Calculations on Co1 Ni2 Pt1 (space group R-3m, No. 166) with GGA-PBEsol yield a N(E) within ~0.2 eV of E_F of 1.223 states/eV per atom, a mean carrier speed at the Fermi energy of 3.056 10⁵ m/s, a spin polarization near the Fermi level of -71.51 % and a largest on-site spin moment of 1.777 Bohr magnetons.
When HgTe (zinc blende, F-43m) is measured, the highest zone-centre phonon is 116 cm⁻¹ (film, 1.5 K, resonant Raman scattering). Calculations on wurtzite HgTe (space group P63mc) (+1.5% biaxial strain in the (11-20) plane) with LDA (remark: without LO-TO splitting) yield a highest optical phonon frequency at Γ of 137 cm^-1.
With GLLB-SC, we obtain for Mo3 S6 Se2 W1 (space group Cm, No. 8) a harmonic mean of the directional hole effective masses of 0.835 m0.
Calculations on dhcp Al (+3% isotropic strain within the (0001) plane) with GGA-PBE (remark: without LO-TO splitting) yield a highest optical phonon frequency at Γ of 330 cm^-1.
With AM05, we obtain for Cu1 Ni3 (space group Pmmm, No. 47) a N(E) within ~0.2 eV of E_F of 1.438 states/eV per atom, a mean carrier speed at the Fermi energy of 1.939 10⁵ m/s, a spin polarization near the Fermi level of -71.52 % and a largest on-site spin moment of 0.523 Bohr magnetons.
With r²SCAN, we obtain for Ge1 N4 Sn2 (space group P21/m, No. 11) (remark: doubtful) a harmonic mean of the directional hole effective masses of 4.283 m0.
Calculations on Hf1 O4 Zr1 (space group C2/m, No. 12) with MACE-MPA-0+D3(BJ) (machine-learned potential) yield a mean atomic volume of 14.4 Å^3/atom.
Experiment gives unstrained BeTe (zinc blende, F-43m) a smallest direct gap of 4.1 eV (300 K, optical reflection). Calculations on wurtzite BeTe (-3.6% biaxial strain in (0001), no Poisson relaxation) with GW (G0W0@LDA) yield a calculated direct band gap of 3.964 eV.
Calculations on C1 Na6 Te1 (space group P-6m2, No. 187) with GGA-PBEsol yield a ΔE_f of 0.22 eV atom⁻¹.
As measured, Gd2O3 (Ia-3) has a volume of 15.70 Å³/atom (diffraction). Calculations on A-Gd2O3 with GGA-PBEsol yield a mean atomic volume of 13.9 Å^3/atom.
Calculations on Eu3 S1 Te2 (space group P-3m1, No. 164) with r²SCAN (remark: doubtful) yield a N(E) within ~0.2 eV of E_F of 0.333 states/eV per atom and a spin polarization near the Fermi level of 95.21 %.
Calculations on O6 Pb2 Sn1 Ti1 (space group Pmm2, No. 25) (strained +5.4% in shear between [010] and [001]) with SevenNet-l3i5 (machine-learned potential) yield a total energy per atom referenced to zero strain of 6.005 meV per atom and a shear stress σ_s of 2.833 GPa.
With GGA-PBEsol, we obtain for Al1 As4 Ga3 (space group P-4m2, No. 115) (+2% isotropic strain within the (001) plane) a lowest optical phonon frequency at Γ (imaginary shown as negative) of 66.01 cm^-1.
With HSE06@PBE, we obtain for a free-standing 2D crystal of In1 Se1 (ε_biax = -0.75% in plane) an ionization energy of 6.47 eV.
With HSE, we obtain for Ge1 Hf1 O4 (space group P-4m2, No. 115) a calculated direct band gap of 2.487 eV.
With WC, we obtain for MgZnTe2 (space group P3m1) (+2% biaxial strain in the (0001) plane) a calculated energy band gap of 0.93 eV.
With PBE+D3, we obtain for S1 Se1 Zn2 (space group R3m, No. 160) (pressurized to 1 GPa) an electron effective mass of 0.14 m0.
Calculations on S1 Se1 Ti2 (space group Imm2, No. 44) (+0.75% isotropic strain within the (100) plane) with r2SCAN+SOC (remark: doubtful) yield a N(E) within ~0.2 eV of E_F of 0.172 states/eV per atom.
Experiment gives BN (cubic) an electronic permittivity of 4.5 (polycrystal, 298 K, hot-pressed compact of crystallites, infrared reflectivity oscillator analysis). Experiment gives BN (cubic, F-43m) a refractive index of 2.12. Experiment gives BN (hexagonal layered (hBN), P63/mmc) a size of the birefringence of 0.9 (single crystal, at 250 nm, optically negative, imaging spectroscopic ellipsometry). Calculations on w-BN (space group P63mc, No. 186) with GGA-PBE yield a lowest optical phonon frequency at Γ (imaginary shown as negative) of 471.8 cm^-1, a direction-averaged optical dielectric constant of 4.623, a n_avg (long-wavelength limit, mean over directions) of 2.150 and a signed birefringence (n_ε − n_ω) of 0.037.
With WC, we obtain for a free-standing 2D crystal of S1 Se1 V1 a net magnetic moment μ of 0.16 μB per atom.
Calculations on F6 Mg1 Rb2 Zn1 (space group P4/mmm, No. 123) (+1.5% isotropic strain within the (001) plane) with GGA-PBEsol yield a mean atomic volume of 13.9 Å^3/atom.
Measurements on HfO2 (phase not stated) find a band gap of 6.0 eV. With HSE06@PBE, we obtain for anatase HfO2 (space group I41/amd, No. 141) a calculated energy band gap of 6.22 eV.
With MACE-MPA-0 (machine-learned potential), we obtain for Ga1 Hg2 Ni3 (space group P4/mmm, No. 123) a lowest optical phonon frequency at Γ (imaginary shown as negative) of 57.33 cm^-1.
Calculations on In2 O1 (space group Pn-3m, No. 224) with GGA-PBE yield a lowest optical phonon frequency at Γ (imaginary shown as negative) of -86.83 cm^-1.
Calculations on CaBaH4 (space group P-6m2) with PBE+D3(BJ) yield a ΔE_f of -0.48 eV atom⁻¹.
With PBE0, we obtain for Bi1 Sb1 (space group R3m, No. 160) (+4.5% isotropic strain within the (11-20) plane) a calculated energy band gap of 0.00 eV.
Calculations on Cd2 Mn1 O6 Si1 (space group Fm-3m, No. 225) with MACE-MPA-0 (machine-learned potential) (remark: not the ground state) yield a polycrystalline shear modulus in the Voigt-Reuss-Hill approximation of 69.83 GPa, a polycrystalline Young's modulus (Hill) of 184.2 GPa, a c11 of 215.1 GPa, a c12 of 146.7 GPa, a c44 of 112.2 GPa and an isotropic Poisson ratio (VRH) of 0.319.
With vdW-DF-cx, we obtain for Cl2 F4 K2 Re1 (space group P4/mmm, No. 123) (remark: doubtful) a N(E) within ~0.2 eV of E_F of 0.381 states/eV per atom.
Calculations on MoSi2-type AlAu2 (space group I4/mmm) (on the lattice of MnAu2) with PET-OMat-S (machine-learned potential) yield a lowest optical phonon frequency at Γ (imaginary shown as negative) of 76.90 cm^-1.
With GGA-PBEsol, we obtain for C2 N2 Nb1 W3 (space group Pmm2, No. 25) (+2% isotropic strain within the (001) plane) a N(E) within ~0.2 eV of E_F of 0.242 states/eV per atom, a total energy per atom referenced to zero strain of 21.64 meV per atom and an average in-plane normal stress (+ tensile, − compressive) of 16.36 GPa.
With GGA-PBE, we obtain for Co9 Si2 Y1 (space group I41/amd, No. 141) a mean atomic volume of 12.2 Å^3/atom.
When GaP (P63mc) is measured, a = 3.842, c = 6.335 Å (nanostructure, synchrotron X-ray diffraction). When GaP (cubic, F-43m) is measured, the density is 4.1 g/cm³ (293 K). Calculations on wurtzite GaP (space group P63mc) with GGA-PBE yield a ρ of 4.008 g/cc, an average nearest-neighbour interatomic distance of 2.381 Å, a unit-cell parameter a of 3.882 Å, a c lattice constant of 6.395 Å and an average of the 4 shortest interatomic distances from the Ga site of 2.384 Å.